At the DFT-HSE06 level, CaYAg2Sn2 [P-3m1] shows a D(E) averaged from about 0.2 eV below to about 0.2 eV above E_F of 0.365 states/eV per atom.
At the DFT-r2SCAN level, Ba2RhPdSn4 [Amm2] (+3% biaxial strain in the (100) plane) (remark: doubtful: the k-mesh, or the interpolation on it, may be too coarse) shows a D(E) averaged from about 0.2 eV below to about 0.2 eV above E_F of 0.462 states/eV per atom.
According to DFT-r2SCAN, NbCo2Cu3Al2 [P3m1] has a D(E) averaged from about 0.2 eV below to about 0.2 eV above E_F of 0.647 states/eV per atom.
According to DFT-PBEsol, Eu3SnZnTe5 [R3m] (+3% (0001) biaxial strain, out-of-plane dimension fixed) (remark: doubtful: the average over energy may be far from the value at the Fermi level itself, and can even change the other way) has a D(E) averaged from about 0.2 eV below to about 0.2 eV above E_F of 1.517 states/eV per atom and a spin polarisation near the Fermi level of 91.23 %.
According to WC, FeCo2Ge [P4/mmm] has a D(E) averaged from about 0.2 eV below to about 0.2 eV above E_F of 0.781 states/eV per atom, an average Fermi velocity of 2.578 10⁵ m/s, a spin polarisation near the Fermi level of -55.14 % and a largest local magnetic moment (spin contribution) of 2.688 μ_B.
At the DFT (LDA) level, BaLaSn2O6 [P4/mmm] (remark: doubtful) shows a D(E) averaged from about 0.2 eV below to about 0.2 eV above E_F of 0.645 states/eV per atom.
At the optB88-vdW level, kotulskite (PdTe) [P6_3/mmc] (shear strain of +0.75% between the [1-100] and [0001] directions) shows a D(E) averaged from about 0.2 eV below to about 0.2 eV above E_F of 0.523 states/eV per atom, an average Fermi velocity of 5.595 10⁵ m/s, a strain energy of 0.076 meV/atom and a shear stress of 0.153 GPa.
According to optB86b-vdW, Cu3Au-type PtNi3 (+3% axial strain in the [110] direction) has a D(E) averaged from about 0.2 eV below to about 0.2 eV above E_F of 1.649 states/eV per atom, an average Fermi velocity of 2.475 10⁵ m/s, a spin polarisation near the Fermi level of -60.17 % and a largest local magnetic moment (spin contribution) of 0.688 μ_B.
At the vdW-DF-cx level, Sc6RuTe2 [P-62m] (-2.25% axial strain in the [1-100] direction) (remark: doubtful: the cells may differ in a second way, such as a distortion that only some of them made, so their differences needn't come from the stated change) shows a D(E) averaged from about 0.2 eV below to about 0.2 eV above E_F of 0.972 states/eV per atom.
According to DFT-r2SCAN, Zr3TiO [Pm-3m] has a D(E) averaged from about 0.2 eV below to about 0.2 eV above E_F of 0.816 states/eV per atom.
At the MS1 level, Ti4MgSiC2 [P-6m2] shows a D(E) averaged from about 0.2 eV below to about 0.2 eV above E_F of 0.446 states/eV per atom.
According to DFT-PBEsol, RhCu3 [I4/mmm] (shear strain of +1.2% between the [100] and [001] directions) has a D(E) averaged from about 0.2 eV below to about 0.2 eV above E_F of 0.702 states/eV per atom, an average Fermi velocity of 2.200 10⁵ m/s, a strain energy of 0.555 meV/atom and a shear stress of 1.179 GPa.
According to DFT-r2SCAN, CdSnSSe [Pmm2] (under 8 GPa) has a D(E) averaged from about 0.2 eV below to about 0.2 eV above E_F of 0.196 states/eV per atom.
At the DFT-PBEsol level, TaMoSi2C4 [P3m1] shows a D(E) averaged from about 0.2 eV below to about 0.2 eV above E_F of 0.423 states/eV per atom, an arithmetic mean of the Voigt and Reuss shear moduli of 81.97 GPa, a VRH-averaged elastic modulus E of 218.1 GPa, a stiffness matrix element C11 of 372.7 GPa, a stiffness matrix element C12 of 131.7 GPa and a stiffness matrix element C13 of 129.7 GPa.
According to DFT-PBEsol, Sc2Ni3MnGe4 [P-4m2] has a D(E) averaged from about 0.2 eV below to about 0.2 eV above E_F of 0.583 states/eV per atom, a spin polarisation near the Fermi level of -6.96 % and a largest local magnetic moment (spin contribution) of 2.069 μ_B.
According to MS-B86bl, TaAlGe [I4mm] has a D(E) averaged from about 0.2 eV below to about 0.2 eV above E_F of 0.809 states/eV per atom and an average Fermi velocity of 3.703 10⁵ m/s.
According to rSCAN, Sr2Au3AlPb4 [P-4m2] has a D(E) averaged from about 0.2 eV below to about 0.2 eV above E_F of 0.367 states/eV per atom.
According to DFT-r2SCAN, MnNi2Al3 [P4/mmm] (remark: not the ground state) has a D(E) averaged from about 0.2 eV below to about 0.2 eV above E_F of 0.430 states/eV per atom, a spin polarisation near the Fermi level of 2.20 % and a largest local magnetic moment (spin contribution) of 3.175 μ_B.
At the AM05 level, SrCaCd2O4 [I4/mmm] (constrained to the SrCaCu2O4 lattice) shows a D(E) averaged from about 0.2 eV below to about 0.2 eV above E_F of 0.136 states/eV per atom.
At the mBEEF level, TaPd2Cu [P4/mmm] shows a D(E) averaged from about 0.2 eV below to about 0.2 eV above E_F of 0.528 states/eV per atom and an average Fermi velocity of 4.969 10⁵ m/s.
According to DFT-HSE06, Sr2AuAl [R3m] (on the lattice of Sr2RhAl) has a D(E) averaged from about 0.2 eV below to about 0.2 eV above E_F of 0.822 states/eV per atom and an average Fermi velocity of 4.138 10⁵ m/s.
At the rMS-RPBEl level, Nb6MnMg [Pm-3] (on the lattice of Nb6MnAl) (remark: doubtful) shows a D(E) averaged from about 0.2 eV below to about 0.2 eV above E_F of 0.614 states/eV per atom.
According to DFT (LDA), Pd2NiSn [P4/mmm] has a D(E) averaged from about 0.2 eV below to about 0.2 eV above E_F of 0.444 states/eV per atom and an average Fermi velocity of 1.752 10⁵ m/s.
According to DFT (LDA), ZrMnPd6 [P4/mmm] has a D(E) averaged from about 0.2 eV below to about 0.2 eV above E_F of 0.571 states/eV per atom, a spin polarisation near the Fermi level of 6.66 % and a largest local magnetic moment (spin contribution) of 3.698 μ_B.
At the TM level, Si4CSn3 [Pmm2] (ε_biax = +2% in the (001) plane) shows a D(E) averaged from about 0.2 eV below to about 0.2 eV above E_F of 0.158 states/eV per atom.
At the vdW-DF-C09 level, MgLaNi2Ga2 [P-3m1] (ε_biax = +2.4% in the (0001) plane) shows a D(E) averaged from about 0.2 eV below to about 0.2 eV above E_F of 0.653 states/eV per atom and an average in-plane stress (tensile positive) of 4.491 GPa.
According to DFT-r2SCAN, CuPt2AgAl4 [Cmmm] (constrained to the CuPt2NiAl4 lattice) has a D(E) averaged from about 0.2 eV below to about 0.2 eV above E_F of 0.214 states/eV per atom.
At the MS-PBEl level, Ta3Nb2Rh [P4/mmm] shows a D(E) averaged from about 0.2 eV below to about 0.2 eV above E_F of 0.810 states/eV per atom.
At the DFT (LDA) level, CTe2 [Cmce] (at 4 GPa) shows a D(E) averaged from about 0.2 eV below to about 0.2 eV above E_F of 0.156 states/eV per atom.
At the DFT (LDA) level, Sr2Co2O5 [P4/mmm] shows a D(E) averaged from about 0.2 eV below to about 0.2 eV above E_F of 0.879 states/eV per atom, a spin polarisation near the Fermi level of -59.83 % and a largest local magnetic moment (spin contribution) of 1.432 μ_B. In experiments on SrCoO2.5 (Ima2), the ordered moment is 3.12 μB (for Co, give or take 0.13, the larger of two, on the octahedral site, at 10 K, by neutron diffraction, on a powder).
According to PBEsol+SOC, Ti3MnFe2 [P4/mmm] (remark: doubtful) has a D(E) averaged from about 0.2 eV below to about 0.2 eV above E_F of 0.592 states/eV per atom and a largest local magnetic moment (spin contribution) of 0.452 μ_B.
According to DFT-PBEsol, Ru2BiO6 [P-31m] (remark: doubtful: the average over energy may be far from the value at the Fermi level itself, and can even change the other way) has a D(E) averaged from about 0.2 eV below to about 0.2 eV above E_F of 0.795 states/eV per atom.